Computed values

Task: estimate the r2SCAN result for perovskite BaZrS3 (remark: of the electrons alone, at long wavelengths).
Answer: refractive index 2.87 and birefringence 0.0224

Q: What does RPBE give for double perovskite Ca2AlTaO6 (remark: of the electrons alone, at long wavelengths)?
A: The refractive index is 2.07 and the birefringence is 0.0155.

Q: What does BLYP give for wolframite-type MgWO4 in P2/c, #13 (remark: of the electrons alone, at long wavelengths)?
A: The refractive index is 2.07 and the birefringence is 0.235.
In experiments on it, the refractive index is 2.016 (at 1064 nm, middle principal value, prisms).

Task: estimate the BLYP result for Bi4O3(BO3)2 in P21/c (remark: of the electrons alone, at long wavelengths).
Answer: refractive index 2.29 and birefringence 0.0697

Task: estimate the PBEsol+U result for CdI2-type CoBr2 (remark: of the electrons alone, at long wavelengths, on the crystal relaxed again in that, with a U of 3.32 eV on Co).
Answer: refractive index 2.12 and birefringence 0.346

Task: estimate the revPBE+D3 result for BaZnP2O7 in P-1, #2 (remark: of the electrons alone, at long wavelengths).
Answer: refractive index 1.74 and birefringence 0.0477

Q: What does r2SCAN+D3 give for corundum-type Mg4Ta2O9 (remark: of the electrons alone, at long wavelengths)?
A: The refractive index is 1.90 and the birefringence is 0.0202.

Task: estimate the r2SCAN result for 8H hexagonal perovskite LiBa4Ta3O12 (at the r2SCAN+D4 geometry) (remark: of the electrons alone, at long wavelengths).
Answer: refractive index 2.08 and birefringence 0.0624